Simulation summary

Y2HfIn3 (P4/mmm, no. 123) by PET-OMAD-S (machine-learned potential) -> volume 23.5 Å³ per atom
PbSi3C3Sn (Pm, no. 6), (001)-plane biaxial strain: +2% by r2SCAN+rVV10 -> volume 16.2 Å³ per atom
Sc3Ru2Tl (P4/mmm, no. 123) by PET-OMat-S (machine-learned potential) -> volume 18.8 Å³ per atom
ZrMnCoGe (F-43m, no. 216), (001)-plane biaxial strain: -3% by GGA-PBEsol -> volume 12.8 Å³ per atom
Sn2Ge3S2Se3 (R3m), at 0.5 GPa by GGA-PBEsol -> volume 22.3 Å³ per atom
PtPbPO6 (P312, no. 149) by r²SCAN -> volume 12.4 Å³ per atom
Li2Be2PBi (P4mm, no. 99) by HSE06 -> volume 15.9 Å³ per atom
NbRuIrMo (Pmmm, no. 47) by r²SCAN -> volume 15.2 Å³ per atom
Cd4Zn3S6Se (R3m, no. 160), (0001)-plane biaxial strain: -1% by r²SCAN -> volume 23.0 Å³ per atom
In3Al2NAs4 (R3m, no. 160) by HSE06 -> volume 23.4 Å³ per atom
ordered AlAs0.5Sb0.5 (P-4m2, no. 115) by GGA-PBEsol (remark: doubtful) -> volume 26.0 Å³ per atom
ordered Ta1.5Nb0.5GaB (Cm, no. 8) by HISS -> volume 14.8 Å³ per atom
Sr3OTe2 (P-3m1, no. 164) by HSE06 -> volume 29.7 Å³ per atom
CaCu2SiSe4 (I-42m) by MACE-MPA-0 (machine-learned potential) -> volume 23.2 Å³ per atom
Sr3Al2O6 (I4/mmm) by GGA-PBEsol -> volume 12.8 Å³ per atom
PrMn2Si2 (I4/mmm) by GGA-PBEsol -> volume 15.5 Å³ per atom [observed: volume = 17.05 Å³/atom (diffraction)]
Ga4In2N2SbAs3 (P1, no. 1) by r²SCAN -> volume 20.8 Å³ per atom
KI2 (C2/m) by LDA -> volume 40.9 Å³ per atom
Li3Ag2AuF6 (C2/m, no. 12) by HSE06 -> volume 12.4 Å³ per atom
K2SnCl2I4 (C2/m, no. 12) by r2SCAN+D3(BJ)-ATM -> volume 36.6 Å³ per atom
Zr2NbC (P-6m2) by r2SCAN+SOC -> volume 17.5 Å³ per atom
Cs2RbIr3S6 (Cm, no. 8) by GGA-PBEsol -> volume 21.4 Å³ per atom
chalcopyrite cadmium tin arsenide, (100)-plane biaxial strain: -1.5% by r²SCAN -> volume 28.0 Å³ per atom
MgAlInS4 (P222, no. 16) by r2SCAN+D3(BJ) -> volume 23.1 Å³ per atom